hybrid DFT (HSE06) run on trigonal MgZn5S4Se2 in P3m1 finished: atomic volume = 21 Å3/atom
DFT-PBEsol run on Sr3Au6Zn3AlGa2 in F222, -1% biaxial strain in the (010) plane finished: atomic volume = 21 Å3/atom
SevenNet-0 (machine-learned potential) run on CMn2 in P-3m1 finished: atomic volume = 10 Å3/atom
DFT (r2SCAN) run on orthorhombic HfFe2Sn3 in Cmmm finished: atomic volume = 19 Å3/atom
DFT-PBEsol run on hexagonal La2Pt8NiPd in P6/mmm finished: atomic volume = 18 Å3/atom
DFT (r2SCAN) run on monoclinic Hf5Zr3Pt2Cu2 in Cm, pressurized to 6 GPa finished: atomic volume = 18 Å3/atom
SevenNet-0 (machine-learned potential) run on orthorhombic MgCrCo2B4 in Pmmm finished: atomic volume = 9 Å3/atom
HSE06+D3 run on TiPt2S6 in R-3 finished: atomic volume = 20 Å3/atom
SevenNet-0 (machine-learned potential) run on tetragonal Fe6Co3PdNi2 in P4/mmm finished: atomic volume = 12 Å3/atom
DFT-PBEsol run on trigonal Ta2TiSiC4 in P3m1 finished: atomic volume = 13 Å3/atom
rVV10 run on cubic Kr in Fm-3m, pressurized to 4.5 GPa finished: atomic volume = 31 Å3/atom
DFT (r2SCAN) run on Si3C2Sn in P3m1, +1.5% biaxial strain in the (0001) plane finished: atomic volume = 16 Å3/atom
rVV10 run on triclinic C4H20B4Cl2N2O6 in P-1, under uniaxial strain of +1.6% in the [010] direction finished: atomic volume = 9 Å3/atom
hybrid DFT (HSE06) run on Mg2Hf2SbAs in Cmcm, +1% biaxial strain in the (001) plane finished: atomic volume = 22 Å3/atom
PET-OMat-S+D3(BJ) (machine-learned potential) run on orthorhombic ZrPtSi in Pnma, under uniaxial strain of +2% in the [001] direction finished: atomic volume = 16 Å3/atom; vs observed: unstrained ZrPtSi (Pnma): volume = 16.17 Å³/atom (295 K, diffraction)
DFT-PBEsol run on orthorhombic GaIn2B2P4N in Imm2 finished: atomic volume = 16 Å3/atom
DFT (r2SCAN) run on Y6NbSe12 in R-3 finished: atomic volume = 27 Å3/atom
DFT (r2SCAN) run on monoclinic FeIr4Ni2Pd in Pm finished: atomic volume = 13 Å3/atom
DFT-PBEsol run on tetragonal Ba2Ag4In3Ga in P-4m2, under uniaxial strain of +1% in the [110] direction finished: atomic volume = 25 Å3/atom
DFT (r2SCAN) run on HfFe2In in P4/mmm (remark: doubtful) finished: atomic volume = 16 Å3/atom
DFT-PBEsol run on CoMn in P4/mmm finished: atomic volume = 10 Å3/atom
rev-vdW-DF2 run on hexagonal TaNb2MoS8 in P-6m2, under uniaxial strain of +3% in the [1-100] direction finished: atomic volume = 19 Å3/atom
DFT (r2SCAN) run on YTeF in P63/mmc, +2.4% uniaxial strain along [11-20] finished: atomic volume = 25 Å3/atom
DFT (r2SCAN) run on tetragonal TaNb6 in I4/mmm, biaxially strained by +0.8% in the (001) plane finished: atomic volume = 18 Å3/atom